DFT results

monoclinic CrFeB8 (space group P2/m) (ε_[100] = -3%, uniaxial) was studied in GGA-PBEsol, where its mean atomic volume equals 7.0 A^3/atom.
Within PET-OMat-S (machine-learned potential), wurtzite BeTe (ε_[11-20] = +0.75%, uniaxial) is found to have a mean atomic volume of 22.8 A^3/atom.
Within PET-OMat-S (machine-learned potential), BaPbHfZrO6 (space group Pmmm) is found to have a mean atomic volume of 14.8 A^3/atom.
Within SevenNet-0+D3(BJ) (machine-learned potential), wurtzite-derived beta-CuGaO2 is found to have a mean atomic volume of 11.9 A^3/atom. Experiment gives CuGaO2 (Pna21) a volume of 11.90 Å³/atom (293 K, diffraction).
monoclinic PtNi3Ge2Si2 (space group Pm) (+0.5% (100) biaxial strain) was studied in PET-OMat-S (machine-learned potential), where its mean atomic volume equals 13.8 A^3/atom.
tetragonal CeLaCo2Si2 (space group P4mm) (+1% (001) biaxial strain) was studied in PET-OMat-S (machine-learned potential), where its mean atomic volume equals 19.6 A^3/atom.
Within DFT-LDA, trigonal MoSeTe (space group P-3m1) (-3.6% (0001) biaxial strain) is found to have a mean atomic volume of 20.3 A^3/atom.
α-GeTe was studied in GGA-PBE, where its mean atomic volume equals 28.1 A^3/atom. As measured, GeTe (Fm-3m) has a volume of 27.16 Å³/atom (diffraction).
fluorite-type CoSi2 (space group Fm-3m) (ε_[111] = +1.2%, uniaxial) was studied in DFT-LDA, where its mean atomic volume equals 12.3 A^3/atom. As measured, unstrained CoSi2 (Fm-3m) has a volume of 12.87 Å³/atom (diffraction).
zinc-blende GaN (space group F-43m) was studied in optB88-vdW, where its mean atomic volume equals 11.9 A^3/atom. As measured, GaN (P63mc) has a volume of 11.52 Å³/atom (diffraction).
monoclinic Li4SiGeO6 (space group Cm) (ε_[001] = +2.4%, uniaxial) was studied in PET-OMat-S (machine-learned potential), where its mean atomic volume equals 10.7 A^3/atom.
paraelectric LiTaO3 (at 4 gigapascals) was studied in GGA-PBE, where its mean atomic volume equals 10.6 A^3/atom. Measurements on LiTaO3 (R3c) at ambient pressure find a volume of 10.56 Å³/atom (diffraction).
Within DFT-LDA, orthorhombic Ta2Si2CGe3 (space group Cmm2) (at 12 gigapascals) is found to have a mean atomic volume of 14.2 A^3/atom.
trigonal ordered CdSe0.5Te0.5 (space group P3m1) (-1.6% (0001) biaxial strain) was studied in GGA-PBEsol, where its mean atomic volume equals 30.3 A^3/atom.
tetragonal CsVF6 (space group P42/mcm) was studied in PBE+U, where its mean atomic volume equals 20.6 A^3/atom.
NaAsSeTe (space group P3m1) was studied in GGA-PBEsol, where its mean atomic volume equals 33.0 A^3/atom.